{"compound": "AlPS₄", "space_group": "I222", "method": "HSE06@PBE", "computed smallest direct gap [eV]": 3.702}
{"compound": "SnSi₂O₆", "space_group": "C2", "system": "at 8 GPa", "method": "DFT-LDA", "lattice constant a [Å]": 7.791, "lattice constant b [Å]": 4.618, "lattice constant c [Å]": 5.448, "density [g/cm³]": 4.630, "mean distance to the nearest neighbour [Å]": 1.649, "shortest distance from O to its first shell of neighbours [Å]": 1.600}
{"compound": "In3BP4", "space_group": "P-43m", "method": "GGA-PBEsol", "remark": "doubtful", "static dielectric constant": 16.2}
{"compound": "Si2CGe", "space_group": "Cm", "system": "+2% biaxial strain in the (010) plane", "method": "GGA-PBEsol", "volume [Å³ per atom]": 15.4}
{"compound": "CoNiCuAl₃", "space_group": "Pm", "system": "-1.5% biaxial strain in the (010) plane", "method": "GGA-PBEsol", "magnetic moment [μB per atom]": 0.07}
{"compound": "YGaN₂", "space_group": "Pmc2₁", "method": "GW (G0W0@PBE)", "computed band gap [eV]": 1.90}
{"compound": "AuGaSeTe", "space_group": "P4mm", "method": "r2SCAN meta-GGA", "density of states within about 0.2 eV of the Fermi level [states/eV per atom]": 0.435, "mean Fermi velocity [10⁵ m/s]": 7.204}
{"compound": "hexagonal close-packed Ni", "method": "SevenNet-0 (machine-learned potential)", "lowest optical phonon at the zone centre (negative if imaginary) [cm⁻¹]": 140.8}
{"compound": "Al₄TeSe₂S", "space_group": "P3m1", "method": "DFT-LDA", "electron effective mass [electron masses]": 0.65}
{"compound": "TaAs", "space_group": "I4₁md", "system": "-3% biaxial strain in the (110) plane", "method": "GGA-PBEsol", "strain normal to the (110) plane [%]": 1.310}
{"compound": "HgTe", "space_group": "P3₂21", "system": "+2% biaxial strain in the (0001) plane, other dimensions held", "measured": "unstrained HgTe (F-43m): hole mass 0.5 m_e", "method": "r2SCAN meta-GGA", "hole mass (harmonic mean over directions) [m_e]": 0.797, "energy relative to the unstrained cell [meV/atom]": 1.908, "mean in-plane stress, positive in tension [GPa]": 0.427}
{"compound": "w-InN", "measured": "volume 15.39 Å³/atom (diffraction)", "method": "GFN1-xTB (tight binding)", "volume [Å³ per atom]": 17.4}